{"compound": "TiTaNbN3", "space_group": "Pmm2, #25", "system": "neutral Ta-on-Ti antisite, 24-atom supercell, referenced to the pure elements", "method": "DFT (PBEsol)", "E_f [eV]": 0.44}
{"compound": "InAlO3", "space_group": "R32, #155", "system": "In-site Zn, substituted fraction x = 1/8", "method": "DFT (PBEsol)", "remark": "doubtful", "cell spin magnetic moment [μ_B]": 0.427, "maximum atom-resolved spin moment [μ_B]": 0.039}
{"compound": "Sb2SeTe2", "space_group": "Pm, #6", "method": "PBE+D3(BJ)", "mean interlayer d-spacing [Å]": 9.789}
{"compound": "Ag2ClBr", "space_group": "R-3m, #166", "system": "(11-20) slab, 7.9 Å thick layer", "method": "PBE+D3(BJ)", "γ_surf [J m-2]": 0.52}
{"compound": "Nb2WMoSe8", "space_group": "Pmm2", "system": "neutral Se vacancy (next to 2 Mo and 1 Nb), 24-atom cell, from the pure elements", "method": "PBE+D3(BJ)", "E_f [eV]": 3.02}
{"compound": "NbWAl6", "space_group": "Cmmm, #65", "system": "neutral vacancy on the Al sublattice (site 3 of 3), supercell size: 32 atoms", "method": "r2SCAN meta-GGA", "density of states N(E) averaged over approximately EF ± 0.4 eV [states/eV per atom]": 0.134}
{"compound": "Si2CGe", "space_group": "P3m1, #156", "system": "(11-20) slab, 5.2 Å thick layer", "method": "PW91", "density of states N(E) averaged over approximately EF ± 0.2 eV [states/eV per atom]": 0.479}
{"compound": "brookite TiO2", "space_group": "Pbca", "system": "(010) surface, 9.3 Å film", "method": "DFT-LDA", "CBM depth below vacuum [eV]": 5.78, "measured": "TiO2 (phase not stated): electron affinity 4.2 eV (approximate, solar cell photoanode)"}
{"compound": "B1 NaCl", "system": "(110) slab, 15.8 Å thick layer", "method": "DFT (PBE)", "calculated bandgap [eV]": 4.40, "measured": "bulk NaCl (Fm-3m): band gap 8.97 eV"}
{"compound": "Zn2Mn3O8", "space_group": "P6_3mc, #186", "system": "Zn-site Al (6-fold site), substituted fraction x = 1/4", "method": "DFT (PBEsol)", "calculated max. energy gap near EF [eV]": 0.511, "calculated HOMO-LUMO gap [eV]": 0.000}
{"compound": "β-cristobalite SiO2", "space_group": "I-42d, #122", "system": "O-site N, substituted fraction x = 1/16", "method": "DFT (PBE)", "cell spin magnetic moment [μ_B]": 1, "maximum atom-resolved spin moment [μ_B]": 0.514}
{"compound": "hexagonal LaCl3", "system": "(0001) slab, 4.4 Å thick layer", "method": "HSE06@PBE", "ionization energy [eV]": 9.25}
{"compound": "PdNi2Si6", "space_group": "Fmmm, #69", "method": "LAK", "density of states N(E) averaged over approximately EF ± 0.4 eV [states/eV per atom]": 0.274}
{"compound": "Ta4CN", "space_group": "P-3m1, #164", "method": "SCAN", "density of states N(E) averaged over approximately EF ± 0.4 eV [states/eV per atom]": 0.347}
{"compound": "K2AgBi", "space_group": "Cmcm, #63", "method": "SevenNet-0 (machine-learned potential)", "volume per atom [Å^3/atom]": 36.6, "measured": "K2AgBi (C2221): volume 35.01 Å³/atom (diffraction)"}
{"compound": "Nb2MoCN2", "space_group": "P-6m2, #187", "system": "Mo-site In, substituted fraction x = 1/4", "method": "PET-MAD-S 1.6 (machine-learned potential)", "ΔE_sub [eV]": 2.53}
{"compound": "HfZrO4", "system": "slab cut parallel to the (001) plane, film thickness ca. 7 Å, Miller indices {100} referred to the underlying tetragonal lattice", "method": "revTPSS", "CBM depth below vacuum [eV]": 2.04}
{"compound": "HfVO4", "space_group": "I41md", "system": "(110) surface, 4.7 Å film", "method": "DFT (PBE)", "average nearest-neighbor distance [Å]": 1.841, "vertical distance between the film's topmost and bottommost nuclei [Å]": 4.309, "shortest interatomic distance [Å]": 1.773}
{"compound": "monoclinic HfO2", "system": "neutral vacancy on the Hf sublattice, 24-atom supercell, Hf-rich conditions", "method": "DFT (PBE)", "E_f [eV]": 16.49}
{"compound": "BiSeCl", "space_group": "Pnma", "method": "DFT (PBE)", "unit-cell parameter a [Å]": 12.88, "unit-cell edge length b [Å]": 4.158, "unit-cell parameter c [Å]": 7.803, "ρ [g/cc]": 5.139, "average nearest-neighbor distance [Å]": 2.861, "shortest interatomic distance [Å]": 2.817}
{"compound": "SnPt2Se6", "space_group": "P-3m1, #164", "system": "Se-site P (site 1 of 3), substituted fraction x = 1/24", "method": "r2SCAN+D3(BJ)", "ΔE_sub [eV]": 0.50}
{"compound": "nisbite (NiSb2)", "system": "(001) slab, 7.8 Å thick layer", "method": "DFT (PBE)", "E_vac − EF [eV]": 4.60}
{"compound": "Pb2TiSnO6", "space_group": "Fm-3m, #225", "method": "PBE+U", "me* [m_0]": 0.31}
{"compound": "HfZrN2", "space_group": "P-6m2, #187", "method": "vdW-DF-C09", "density of states N(E) averaged over approximately EF ± 0.2 eV [states/eV per atom]": 0.255}